DFT results

r²SCAN+D4 gives Li4AlH3O2 (R-3m) a theoretical density of 1.86 g cm⁻³ and an energy above the convex hull of competing phases of 27 meV per atom. HSE06 with spin-orbit coupling gives LiCa2Tl (Fm-3m) an energy gap Eg from HSE06 with spin-orbit interaction of 0.00 eV, a signed inversion gap at the HSE06 level (positive if normal, negative if inverted) of -0.10 eV and a HSE06 topological band gap of 0.00 eV. r²SCAN+rVV10 gives ordered Pb2TaTe0.5Se1.5 (R3m) (remark: the magnetic order is undecided) a maximum atomic magnetic moment μ_max of 0.11 μ_B, a saturation magnetic polarisation Js of 0.01 T, an abs(P(EF)) of 4 % and a FM stabilisation energy against the most favourable competing order of 1 meV per magnetic atom. HSE06 gives HgCrO4 (Pmn21) a calculated Eg of 3.3 eV. an independent-particle absorption spectrum (r²SCAN, shifted to G0W0's gap) gives Ba3(BO3)P (P6_3/mmc) a double refraction for 285 nm light of 0.347, a n at 285 nm of 2.41 and a calculated absorption onset offset E_onset − Eg of 0.27 eV. r²SCAN+rVV10 predicts that MgRhSeCl3 (P2_1/m) has an electron effective mass m* of 1.37 m_e. derived from perturbation theory for the dielectric response (r²SCAN) predicts that ScOI (P2_1/c) has an in-plane birefringence Δn of 0.142. r2SCAN predicts that Th2SnTe (Fm-3m) has a theoretical density of 10.06 g cm⁻³, an energy above the convex hull of competing phases of 126 meV per atom, a cohesive energy of 5.20 eV/atom and a DOS at EF of 0.55 per eV per atom. PBEsol predicts that BaPdH3 (P4/mbm) has a ΔHf of -0.6 eV/atom. r2SCAN gives TmHg3 (P63/mmc) (remark: 4f levels left out) a calculated Eg of 0.0 eV. HSE06 predicts that SbPS4 (P-1) has a calculated smallest direct band-gap energy Eg,dir of 2.79 eV. PBEsol predicts that Ti2Sn (P63/mmc) has a ΔHf of -0.4 eV/atom. r²SCAN+rVV10 gives GeClF (P2_1/c) a theoretical density of 3.25 g cm⁻³, an energy above the convex hull of competing phases of 31 meV per atom and a cohesive energy of 3.65 eV/atom. r2SCAN predicts that InGaTeO6 (P312) has a theoretical density of 6.59 g cm⁻³, an energy above the convex hull of competing phases of 16 meV per atom and a cohesive energy of 4.34 eV/atom. r2SCAN gives InSnO3 (P-31m) a theoretical density of 5.47 g cm⁻³, an energy above the convex hull of competing phases of 77 meV per atom and a cohesive energy of 4.53 eV/atom. r2SCAN gives Ba4Pt3Si (Amm2) a logarithmic average phonon frequency ω_log in r2SCAN of 6.5 meV, a λL (clean limit, r2SCAN) of 93 nm, a r2SCAN superconducting coherence length in the clean limit of 370 nm and a product λ⟨ω²⟩ of EPC constant and mean square phonon frequency of 67 meV². the learned potential PET-MAD, at its own relaxed structure and not DFT's gives K4NaP3 (Imm2) a mean atomic volume of the MLFF-optimized structure of 27.89 A^3/atom, a formation energy ΔEf with structures relaxed and evaluated by a machine-learned interatomic potential of -0.329 eV/atom and a machine-learned force field energy above the hull of competing phases at MLFF-optimised geometries of 183 meV per atom. r²SCAN+rVV10 predicts that Bi2HgS4 (C2/m) has a mean atomic volume of 29 A^3/atom. r2SCAN predicts that Sr(HF2)F (P4/nmm) has a theoretical density of 3.54 g cm⁻³, an energy above the convex hull of competing phases of 13 meV per atom and a cohesive energy of 4.58 eV/atom. In the lab, Sr(HF2)F (phase not stated) shows a density of 3.999 g/cm³. PBEsol gives SrHgS2 (C2/m) a calculated smallest direct band-gap energy Eg,dir of 2.48 eV. r2SCAN predicts that LuAs2P3 (P2_1/m) (gap: G0W0, wavelength: 1064, thickness: 500) has a calculated Kane energy at the minimum direct band gap of 0.37 eV. r2SCAN predicts that ThNi5H (P3m1) has a frequency of the lowest-lying optical mode of 64 1/cm, a highest zone-centre vibrational wavenumber excluding the longitudinal-optical (LO) shift of 1412 1/cm and a frequency of H vibrating in phase with its periodic images of 1327 1/cm. r2SCAN gives NiCuZn (I4mm) an electron-phonon resistivity at 300 K of 4 uOhm cm. r2SCAN gives PbBr2 (P2_1/m) a calculated Eg of 3.2 eV. As measured, PbBr2 (Pnma) has a band gap of 4.1 eV (8 K, two-photon excitation spectroscopy).